According to r²SCAN, Lu3GeS2 (P-3m1) has a phonon resistivity ρph perpendicular to c at T = 300 K of 30.47 μΩ·cm, a c-axis ρe-ph at 300 K of 34.73 μΩ·cm, a total EPC strength λ of 0.384 and an electron mean free path at 300 K of 6.961 nm.
Experimentally, unstrained Ba2Bi3 (Immm) has a band gap of 0 eV (a metal, no gap). At the HSE level, Ba2Bi3 (Immm, #71) (-2% biaxial strain in the (001) plane) shows a calculated electronic band gap of 0.00 eV.
According to GGA-PBEsol, Y2RuP (Amm2) has a near-Fermi-level density of states (DOS, window half-width ≈ 0.2 eV) of 0.540 states/eV per atom, a mean Fermi velocity ⟨vF⟩ of 3.332 10⁵ m/s, an arithmetic mean of the Voigt and Reuss shear moduli of 46.27 GPa, an isotropic Young's modulus in the Voigt–Reuss–Hill (VRH) scheme of 120.9 GPa, an orientationally averaged unscreened plasma frequency of 2.973 eV and a directionally averaged resistivity–mean free path product of 21.75 10⁻¹⁶ Ω m².
According to r²SCAN, ZnZrF6 (R-3, #148) (remark: without LO-TO splitting) has a highest phonon wavenumber at q = 0 (without LO–TO splitting) of 664 cm⁻¹.
According to HSE, La6Al3ZnCd2 (Cmmm) has a polycrystalline longitudinal sound velocity of 3.844 km s⁻¹, a transverse acoustic velocity vT in polycrystalline form of 2.205 km s⁻¹ and a ΘD (elastic) of 238.5 K.
According to r2SCAN+D3(BJ), ordered In0.2Ga0.2Al0.6Sb (R3m, #160) (remark: doubtful: it includes the strain energy of another functional's geometry) has a formation energy of -0.21 eV per atom.
According to LDA, MgCd2SeTe2 (P3m1) has a ΘD (elastic) of 180.2 K.
According to HISS+SOC, AgMgInS3 (Cm) has a calculated electronic band gap of 2.30 eV.